Calculated properties

When Mg1 O2 Sn1 (space group Pmm2, no. 25) (Pmm2 site ordering, fraction of unlike pairs = 67%) is calculated with r²SCAN+D3(BJ), the energy of formation is -1.92 eV/atom.
We ran MACE-MPA-0 (machine-learned potential) on Co1 O6 Ta2 (space group P42/mnm, no. 136) (+1.5% [100] uniaxial strain) and found that its energy relative to the unstrained cell is 1.054 meV/atom and its uniaxial stress, positive in tension is 1.928 GPa.
We ran DFT-PBEsol on C2 Si1 Ti1 (space group R3m, no. 160) (uniaxial strain ∥ [0001]: +3.6%, transverse dimensions constant) and found that its uniaxial stress, positive in tension is 12.48 GPa.
We ran revPBE on Co1 Fe1 Ni1 Pt1 (space group Pmmm, no. 47) and found that its net moment is 1.44 μB/atom. In the lab, Fe0.25Co0.25Ni0.25Pt0.25 (alloy, Fm-3m) shows a saturation moment per atom of 1.464 μB (magnetization isotherm at 50 K).
We ran DFT-PBEsol on B1 YTe and found that its density of states within about 0.2 eV of the Fermi level is 0.540 states/eV per atom and its mean Fermi velocity is 8.349 10⁵ m/s.
We ran PET-OMat-S (machine-learned potential) on Ge2 O8 Si1 W1 (space group Cmm2, no. 35) (remark: without LO-TO splitting) and found that its top optical phonon is 849 cm-1.
When Ag1 As2 Ca1 Co1 (space group I-4m2, no. 119) (biaxial ε_∥ = -1%, (001) plane) is calculated with DFT-PBE, the density of states within about 0.4 eV of the Fermi level is 0.689 states/eV per atom, the largest spin moment on one atom is 1.321 μB, the energy relative to the unstrained cell is 0.601 meV/atom and the mean in-plane stress, positive in tension is -0.460 GPa.
When As1 Ba1 Y1 (space group I4/mmm, no. 139) (+2% equibiaxial strain in (110), other strain components zero) is calculated with AM05, the density of states within about 0.2 eV of the Fermi level is 1.018 states/eV per atom, the energy relative to the unstrained cell is 10.16 meV/atom and the mean in-plane stress, positive in tension is 2.731 GPa.
When F1 Li1 (space group Fm-3m, no. 225) is calculated with DFT-PBEsol, the shear modulus (Hill average) is 52.36 GPa, the Young's modulus (Hill average) is 126.7 GPa, the elastic constant C11 is 127.0 GPa, the elastic constant C12 is 45.58 GPa and the elastic constant C44 is 61.97 GPa. Measurements on it find a shear modulus of 49 GPa, a Young's modulus of 91 GPa, a C11 of 111.2 GPa (300 K), a C12 of 42.6 GPa (single crystal, 293 K, ultrasonic) and a C44 of 62.8 GPa (cubic, single crystal, 298 K).
When N8 Si3 Zr3 (space group R-3m, no. 166) is calculated with DFT-PBEsol, the volume is 10.8 Å³/atom.
When ZrHfGe2Si2 (space group C2) (-2.25% uniaxial strain along [001]) is calculated with DFT-PBEsol, the lattice constant a is 5.102 Å, the lattice constant b is 8.728 Å, the lattice constant c is 5.057 Å, the density is 7.915 g/cm³, the mean distance to the nearest neighbour is 2.643 Å and the shortest distance from Si to its first shell of neighbours is 2.643 Å.
We ran MACE-MPA-0+D3(BJ) (machine-learned potential) on Ge1 Hf1 O6 Sr2 (space group Fm-3m, no. 225) and found that its longitudinal speed of sound in a polycrystal is 6.699 km/s, its transverse speed of sound in a polycrystal is 3.882 km/s and its elastic Debye temperature is 554.4 K.